Calculations on the (110) surface of Fe2CoAl (space group F-43m) (9.9 Å film) with EAM (force field) yield a surface energy of 1.59 J/m2.
Calculations on neutral Va_Te in Sc2TeSe (space group P-6m2) (pure-element reservoirs, 36-atom supercell) with MS0 (remark: doubtful: it includes the strain energy of another functional's geometry) yield a formation energy of 3.56 eV.
With r2SCAN+SOC, we obtain for As_Si in Ti2RhSi2 (space group P4/mbm) (1 in every 12 substituted) (remark: doubtful: it includes the strain energy of another functional's geometry) a substitution energy of 0.32 eV.
Calculations on SnPb5S3Te2Se (space group Cm) with PET-OMat-S (machine-learned potential) yield a volume of 30.2 Å³/atom.
Calculations on neutral Va_P (next to 6 Ir and 3 Mg) in MgIrP (space group P31m) (pure-element reservoirs, 27-atom supercell) with LDA (remark: doubtful: it includes the strain energy of another functional's geometry) yield a formation energy of 0.34 eV.
With HSE06, we obtain for a (110) slab of Sr2AgGa (space group P4/mmm) (8.1 Å thick film) (remark: doubtful: it includes the strain energy of another functional's geometry) a surface energy of 0.51 J/m2.
Calculations on Ta3Mo (space group P21/m) with HSE06 yield a density of states within about 0.2 eV of the Fermi level of 0.736 states/eV per atom.
With r2SCAN+D3(BJ), we obtain for W substituting for Zr in ZrRuRhGa (space group F-43m) (1 in 8) (remark: doubtful: it includes the strain energy of another functional's geometry) a substitution energy of 2.69 eV.
Calculations on neutral Ba_Ca (next to 3 Ba, 6 Ca and 3 Sr) in BaSr2Ca4 (space group P3m1) (28-atom simulation cell) with PBEsol yield a density of states within about 0.4 eV of the Fermi level of 1.414 states/eV per atom.
Calculations on Sn_Hf (site 2 of 2) in Hf5NbN6 (space group R32) (10% Sn doping) with r2SCAN yield a lattice constant a of 5.454 Å, a lattice constant c of 16.45 Å, a mean distance from the doped site to its 6 nearest neighbours of 2.472 Å and a change in volume per atom of 2.804 %.
With HISS, we obtain for a (11-20) slab of LaAu2AgAl2 (space group P-3m1) (11.0 Å thick film) a calculated band gap of 0.00 eV.
With PBEsol, we obtain for WN (space group Cmcm) a volume of 10.0 Å³/atom. Experiment gives WN (P-6m2) a volume of 10.23 Å³/atom (diffraction).
With r2SCAN, we obtain for AlGaTiO5 (space group Cmc2_1) a formation energy of -2.94 eV/atom.
With PBEsol, we obtain for a vanadium-for-zirconium substitution in cubic MgZrF6 (1 in every 4 substituted) a calculated widest gap near the Fermi level of 3.522 eV and a calculated gap between filled and empty levels of 0.000 eV.
With r2SCAN, we obtain for Hf_W in WRuB4 (space group P-6m2) (1 in every 4 substituted) a lattice constant a of 2.930 Å, a lattice constant c of 7.588 Å, a mean distance from the doped site to its 8 nearest neighbours of 2.364 Å and a change in volume per atom of 2.169 %.
Calculations on Y3MnAl3Si2 (space group P-62m) with HISS (remark: not the ground state) yield a density of states within about 0.4 eV of the Fermi level of 0.309 states/eV per atom, a spin polarisation near the Fermi level of 5.58 % and a largest spin moment on one atom of 4.175 μB.